MgO by a hybrid's calculation of manganese's light (HSE06 ΔSCF on r²SCAN+U's structure, scaled to measurement) => energy of Mn²⁺'s emission 1.64 eV